Computed values

According to DFT-r2SCAN, MgBaSi(001) (P4/nmm) has a surface energy of 0.3 J/m2.
According to r²SCAN, against HSE06's band edges, a calcium interstitial defect in ilmenite-type ZnGeO3 has a defect's deepest level, from the nearer band edge of 0.43 eV.
According to DFT-r2SCAN, Rh3Zr2Ca (P4/mmm) has an energy of formation of -0.8 eV/atom.
At the DFT-HSE06 level, Zn3InGaO6 (R3m) shows an energy of formation of -1.7 eV/atom.
At the r²SCAN+rVV10 level, Sr4UN4 (C2/m) shows a largest atomic moment of 0.89 μB, a magnetisation of 0.04 T, a size of the spin polarisation at Fermi level of 70 % and a lead of parallel spins over the best other order of 51 meV per magnetic atom.
According to DFT-r2SCAN, AlReSc(001) (Cmcm) has a surface energy of 2.0 J/m2.
According to DFT-r2SCAN, the (110) surface of Nb4MoSb4 (I4/m) has a surface energy of 0.7 J/m2.
At the DFT-r2SCAN level, Mg3CaGeN4 (Cm) shows a shear modulus of 69 GPa and a Young's modulus of 174 GPa.
According to DFT-r2SCAN, the (101) surface of YRhGe (Pnma) (remark: on (101), with the saddle 0.09 eV below the gas) has a barrier to splitting gaseous H2 in r2SCAN of 0 eV.
According to DFT-HSE06, ZnNiGe2O6 (C2/c) has a largest atomic moment of 1.73 μB, a magnetisation of 0.00 T and a lead of parallel spins over the best other order of -2 meV per magnetic atom.
According to DFT-r2SCAN, BiZr5 (Cmmm) has a density of 7.89 g/cm³, an energy above competing phases of 54 meV/atom, a cohesive energy of 5.28 eV/atom and a states at Fermi level of 0.99 per eV per atom.
According to DFT-r2SCAN, RhNi2Ba2 (R-3m) has an energy of formation of -0.1 eV/atom.
According to DFT-r2SCAN, pilsenite (Bi4Te3) has a volume of 36 Å³/atom. When Bi4Te3 (R-3m) is measured, the volume is 34.22 Å³/atom (diffraction).
According to r²SCAN+rVV10, a neutral missing zirconium atom in ZrGaSe (P4/nmm) has a change of the net moment by a vacancy of 0.00 μB.
At the DFT-HSE06 level, Sr2Ir3O8 (R-3m) shows a calculated least direct gap of 1.27 eV, a density of 8.01 g/cm³ and an energy above competing phases of 11 meV/atom.
According to DFT-r2SCAN, Al2Ga2Mn3 (P4/mmm) has a largest atomic moment of 3.19 μB, a magnetisation of 0.00 T, a size of the spin polarisation at Fermi level of 0.00 % and a lead of parallel spins over the best other order of -32 meV per magnetic atom.